Calculated properties

When Al9Ir4Sc11 (Cmmm, No. 65) is calculated with DFT-r2SCAN, the volume is 19 Å³ per atom. When SbSe2 (P-3m1, No. 164) is calculated with r²SCAN+rVV10, the volume is 27 Å³ per atom. When CdCaCl4 (P2/m, No. 10) is calculated with r²SCAN+rVV10, the volume is 26 Å³ per atom. When Au2Cu (C2/m, No. 12) is calculated with DFT-r2SCAN, the volume is 16 Å³ per atom. When Zr6TiPd (I4/mmm) is calculated with DFT-r2SCAN, the volume is 21 Å³ per atom. When Sn2CuBa2F14 (C2/c, No. 15) is calculated with r²SCAN+U, the volume is 15 Å³ per atom. When RhSr2O4 (I4_1/acd, No. 142) is calculated with DFT-r2SCAN, the volume is 14 Å³ per atom. When SnIr2Ba2 (C2/c, No. 15) is calculated with DFT-r2SCAN, the volume is 27 Å³ per atom. We ran DFT-r2SCAN on PuPtNaO6 (P-31c, No. 163) and found that its volume is 14 Å³ per atom. When PaMn2Tl3S6 (C2/m, No. 12) is calculated with DFT-r2SCAN, the volume is 24 Å³ per atom. We ran DFT-r2SCAN on Au4Mg4Ba3 (Immm, No. 71) and found that its volume is 27 Å³ per atom. We ran DFT-r2SCAN on SnGa2Co2 (P-3m1, No. 164) and found that its volume is 15 Å³ per atom. When C12H30O24Sm2 (P-1) is calculated with r²SCAN+rVV10, the volume is 9 Å³ per atom. We ran DFT-r2SCAN on AlIn2PdRh2Zr3 (Amm2, No. 38) and found that its volume is 18 Å³ per atom. We ran DFT-r2SCAN on Ga4Cu9Sr (I4/mcm, No. 140) and found that its volume is 14 Å³ per atom. When La2CuFeO6 (P21/c) is calculated with r²SCAN+U, the volume is 12 Å³ per atom. We ran DFT-r2SCAN on CuLaP (P6_3/mmc, No. 194) and found that its volume is 20 Å³ per atom. When Fe8MnZn3O16 (P-4m2, No. 115) is calculated with r²SCAN+U, the volume is 11 Å³ per atom. When Ba5Ca4Mg2 (Pbam) is calculated with DFT-r2SCAN, the volume is 50 Å³ per atom. We ran DFT-r2SCAN on KMg4P3O12 (Pnnm, No. 58) and found that its volume is 12 Å³ per atom. We ran DFT-r2SCAN on Au5AgNb4 (P4/mmm, No. 123) and found that its volume is 17 Å³ per atom. We ran r²SCAN+rVV10 on Pu2CeI6 (C2/m, No. 12) and found that its volume is 40 Å³ per atom. When NbSe2IBr (P-1, No. 2) is calculated with r²SCAN+rVV10, the volume is 28 Å³ per atom. We ran r²SCAN+U+rVV10 on VF4 (C2/m, No. 12) and found that its volume is 12 Å³ per atom. As measured, VF4 (P21/c) has a volume of 12.83 Å³/atom (diffraction).